Calculated properties

Formula	Symmetry	System	Method	Computed band gap [eV]	lab value
zinc blende AlP	F$\bar{4}$3m, cubic	-	GW (G0W0 from PBE)	2.3	band gap = 2.45 eV (300 K, indirect absorption edge)
TaTi$_2$Ni$_2$Si$_3$	Pm, monoclinic	on the lattice of HfTi2Ni2Si3	GGA-PBEsol	0.0	-
ordered Mg$_{0.5}$Zn$_{0.5}$Se$_{0.25}$Te$_{0.75}$	Fmm2, orthorhombic	-1.5% uniaxial strain along [100]	r²SCAN	2.0	-
ordered Hf$_{0.25}$Zr$_{0.75}$O$_2$	Cmmm, orthorhombic	-	r²SCAN	3.9	-